Simulation summary

Crystal  Symmetry  System  Theory  Remark  Result  experimental value
FeGe2  I4/mcm  -  r²SCAN  -  formation enthalpy 0.12 eV per atom  -
ordered Hf0.5Ti0.5Te2  P2/m  -  r2SCAN+D3(BJ)  -  cell length a 6.638 Å; lattice constant b 3.877 Å; c-axis lattice parameter 6.728 Å; volumetric mass density 7.066 g/cm3; mean distance to the closest neighbouring atom 2.801 Å; conventional unit-cell parameter β 90.07 °  c = 6.578 Å (X-ray diffraction, on the paper's own axes)
Y2ScZr3N6  C2/m  Zr_Y[0] center, 36-atom cell, from the pure elements  PET-OMAD-S (machine-learned potential)  -  ΔEf -0.09 eV  -
Sn2SSeTe2  C2/m  S_Sn[0] center (next to 2 Se and 4 Te), 36-atom cell, from the pure elements  HSE06  doubtful: it includes the strain energy of another functional's geometry  ΔEf 2.14 eV  -